crystal & symmetry & method & result & lab value \\
\hline
Rb$_2$NiVS$_4$ & Fddd & r²SCAN+rVV10 & volume 25.6 Å³/atom & - \\
Rb$_2$La$_2$ZnTe$_5$ & P2$_1$/m & r²SCAN+rVV10 & formation energy -1.46 eV/atom & - \\
Na$_2$LaBiS$_4$ & C2 & HSE06+D3 & net magnetic moment 0.00 μB/atom & - \\
RbAg & Pm$\bar{3}$m & r²SCAN & density 4.21 g/cm³; cohesive energy 1.65 eV/atom; states at Fermi level 0.11 per eV per atom & - \\
Ni$_2$B$_6$O$_{11}$ & C2 & r²SCAN+U & bulk modulus 199 GPa & - \\
Cs2O & Pa-3 & GGA-PBE & volume 32.9 Å³/atom & Cs2O (R-3m): volume = 33.10 Å³/atom (diffraction) \\
F11K3Mn3Rb & Amm2 & r²SCAN+U & volume 16.1 Å³/atom & - \\
Zr$_2$Cu & I4/mcm & GGA-PBE & density 7.10 g/cm³; energy above competing phases 23 meV/atom; cohesive energy 5.43 eV/atom; states at Fermi level 1.40 per eV per atom & - \\
H$_4$Si$_6$CO$_{12}$ & R$\bar{3}$m & an optimally tuned hybrid & calculated band gap 10.49 eV & - \\
KCo$_2$O$_4$ & C2/m & r²SCAN & density 4.34 g/cm³; cohesive energy 4.53 eV/atom; states at Fermi level 0.26 per eV per atom & - \\
Cs$_4$PtCO$_3$ & P$\bar{6}$m2 & HSE & calculated least direct gap 2.98 eV & - \\
cesium trichlorocobaltate(II) & P6$_3$/mmc & GGA-PBE & largest atomic moment 2.49 μB; magnetisation 0.00 T; size of the spin polarisation at Fermi level 0.0 % & ordered moment = 3.11 μB (single crystal, for Co, neutron diffraction) \\
PtUO$_4$ & P2$_1$/c & r²SCAN & net magnetic moment 0.00 μB/atom & - \\
K$_2$Nb$_2$WO$_9$ & P2$_1$/m & r²SCAN & calculated band gap 1.78 eV & - \\
FeAu & P4/mmm & GGA-PBEsol & self-consistent anisotropy field in PBEsol 1.30 T; self-consistent magnetic hardness κ in PBEsol 0.77; self-consistent bound on the energy product in PBEsol 263 kJ/m³; magnetisation μ0M in PBEsol 1.15 T & - \\
AgFeOBr$_2$ & Pmmn & r²SCAN+U+rVV10 & density 5.63 g/cm³; energy above competing phases 51 meV/atom & - \\